With AM05, we obtain for ordered CuSn₁.₅Ge₀.₅Te₃ (space group C2/m) (remark: doubtful: it includes the strain energy of another functional's geometry) a formation energy per atom of -0.11 eV atom⁻¹.

With HSE12s, we obtain for VSnPtS6 (space group P3m1) a total magnetic moment per atom of 0.11 μ_B/atom.

Experimentally, unstrained Fe3Ge (Ni3Sn type, P63/mmc) has a saturation moment per atom of 1.43 μB. With MS2, we obtain for D019 Fe₃Ge ((0001) biaxial strain, ε∥ = -3.6%, ε⊥ = 0) a total magnetic moment per atom of 1.58 μ_B/atom.

With DFT (LDA), we obtain for SbSiSe (space group P4/nmm) a cell volume per atom of 21.5 Å3/atom.

Calculations on Ni₆FeCo₅ (space group Immm) with MEAM (force field) (remark: without LO-TO splitting) yield an ω_max(Γ) of 317 cm-1.

Calculations on C₁₄H₆Br₂O₂ (space group P1̄) (P = 6 GPa) with HSE06+D3(BJ) (remark: doubtful) yield a direction-averaged hole mass mh (harmonic mean) of 3.855 m_e.

With SevenNet-l3i5 (machine-learned potential), we obtain for Ta2PdSi2 (space group P4/mbm) a cell volume per atom of 15.2 Å3/atom.

Calculations on ordered AlP₀.₂₅As₀.₇₅ (space group Amm2) with PBEsol+D3(BJ) yield a direction-averaged hole mass mh (harmonic mean) of 0.255 m_e.

With DFT-r2SCAN, we obtain for ordered Rb₁.₅K₀.₅CuSb (space group Pm) a length of lattice vector a of 6.544 angstrom, a lattice constant b of 6.520 angstrom, a lattice parameter c of 6.996 angstrom, a D_calc of 3.907 g/cc, a mean NN distance of 3.057 angstrom and an interaxial angle β in the conventional cell of 108.5 degrees.

Calculations on Zr₂Ti₂C₃ (space group C2/m) with SCAN+rVV10 yield a computed energy gap of 0.00 eV.

With DFT-PBEsol, we obtain for LaAuSeSO₈ (space group P3m1) a formation energy per atom of -1.37 eV atom⁻¹.

Experiment gives MnB (Cmcm) a saturation moment per atom of 0.77 μB (10 K, vibrating-sample magnetometry). Calculations on MnB (space group Cmcm) with DFT (LDA) yield a total magnetic moment per atom of 0.72 μ_B/atom.

With r2SCAN+rVV10, we obtain for PbAt₂ (space group R3̄m) a direction-averaged hole mass mh (harmonic mean) of 0.555 m_e.

Calculations on Fe₄Pt₆CoNi (space group P4/mmm) (P = 2 GPa) with DFT-PBEsol yield a total magnetic moment per atom of 1.31 μ_B/atom.

Calculations on FeGa5 (space group I4/mcm) with DFT-r2SCAN yield a c13 of 48.90 GPa, a c33 of 180.4 GPa, a c44 of 31.98 GPa, a maximum site-projected spin moment of 1.778 μB, a Hill-averaged Poisson ratio of 0.274 and a speed of sound (longitudinal, polycrystalline) of 4.505 km/s.

With MACE-MPA-0 (machine-learned potential), we obtain for Lu₂AsTe (space group P6₃/mmc) a compression modulus of 61 GPa.